Computed values

tetragonal germanium monoarsenide
functional: r²SCAN+D4
volume per atom: 20.1 Å3/atom

BeY₂Si₃ (space group P6/mmm, No. 191)
functional: r2SCAN meta-GGA
volume per atom: 18.0 Å3/atom

Y₃LaP₄ (space group C2/m, No. 12)
functional: r²SCAN+rVV10
volume per atom: 24.0 Å3/atom

ordered Ba₀.₅Ca₀.₅Cl₂ (space group P2/c, No. 13)
functional: r²SCAN+rVV10
volume per atom: 29.8 Å3/atom

CoAgF₃ (space group C2/m, No. 12)
functional: r²SCAN+U
volume per atom: 14.5 Å3/atom

YFeSi2 (space group Cmcm), no spin
functional: r2SCAN meta-GGA
volume per atom: 16.3 Å3/atom

Sc₃ZrB₄O₁₂ (space group R32, No. 155)
functional: DFT (PBE)
volume per atom: 10.6 Å3/atom

BaPb3 (space group R-3m)
functional: r2SCAN meta-GGA
volume per atom: 34.2 Å3/atom

Hf2Ir5AlB2 (space group P4/mbm)
functional: DFT (PBE)
volume per atom: 13.8 Å3/atom

Fr3Ra2SbBr4 (space group R-3m)
functional: r²SCAN+rVV10
volume per atom: 48.1 Å3/atom

ordered Li₄Sn₀.₅Si₀.₅ (space group R3̄m, No. 166)
functional: r2SCAN meta-GGA
volume per atom: 16.6 Å3/atom

MnZnS₂ (space group Pna2₁, No. 33)
functional: r²SCAN+rVV10
volume per atom: 20.3 Å3/atom

LaCaON (space group P2₁/c, No. 14)
functional: DFT (PBE)
volume per atom: 16.8 Å3/atom

SrFe2O4 (space group Ama2)
functional: r2SCAN meta-GGA
volume per atom: 15.0 Å3/atom
experiment: SrFe2O4 (P21/c): volume 14.32 Å³/atom (diffraction)

OsNiRe₂ (space group Cmcm, No. 63)
functional: r2SCAN meta-GGA
volume per atom: 13.4 Å3/atom

bcc Fe (space group Im-3m)
functional: r2SCAN meta-GGA
volume per atom: 11.8 Å3/atom
experiment: volume 11.64 Å³/atom (10 K, diffraction)

NaBH₄S₄ (space group Pc, No. 7)
functional: r2SCAN meta-GGA
volume per atom: 17.4 Å3/atom

GaFeMnGe₂ (space group P3m1, No. 156)
functional: r2SCAN meta-GGA
volume per atom: 15.2 Å3/atom

PtNiZr₂ (space group Amm2, No. 38)
functional: r2SCAN meta-GGA
volume per atom: 18.0 Å3/atom

MnSc₅Si₄ (space group C2/m, No. 12)
functional: DFT (PBE)
volume per atom: 18.1 Å3/atom

NbTl₂CsS₄ (space group I4̄2m, No. 121)
functional: r²SCAN+rVV10
volume per atom: 30.5 Å3/atom

Rh₂ThP₂ (space group P4/nmm, No. 129)
functional: r2SCAN meta-GGA
volume per atom: 16.7 Å3/atom

WSi₄ON₆ (space group P6̄m2, No. 187)
functional: r²SCAN+rVV10
volume per atom: 10.4 Å3/atom

LiH6AsO6 (space group P21)
functional: r²SCAN+rVV10
volume per atom: 7.0 Å3/atom

LaBO3 (space group Pnma)
functional: DFT (PBE)
volume per atom: 13.0 Å3/atom
experiment: volume 12.39 Å³/atom (296 K, diffraction)

Re₅VB₃ (space group P2, No. 3), non-spin-polarized
functional: r2SCAN meta-GGA
volume per atom: 11.3 Å3/atom

Cu₂OF₂ (space group Fddd, No. 70)
functional: r2SCAN meta-GGA
volume per atom: 14.6 Å3/atom

GaMn₂MgN (space group P4/mmm, No. 123)
functional: r2SCAN meta-GGA
volume per atom: 13.5 Å3/atom

dipotassium monoxide (space group R3̄m, No. 166)
functional: vdW-DF3-opt2
volume per atom: 23.3 Å3/atom
experiment: K2O (Fm-3m): volume 22.22 Å³/atom (diffraction)

Rb3LiSb4O12 (space group P3)
functional: r2SCAN meta-GGA
volume per atom: 16.6 Å3/atom

Cu₅NaS₃ (space group P6₃22, No. 182)
functional: r2SCAN meta-GGA
volume per atom: 16.1 Å3/atom

Cu2HfTe3 (space group C2/m)
functional: r2SCAN meta-GGA
volume per atom: 25.1 Å3/atom
experiment: volume 24.42 Å³/atom (diffraction)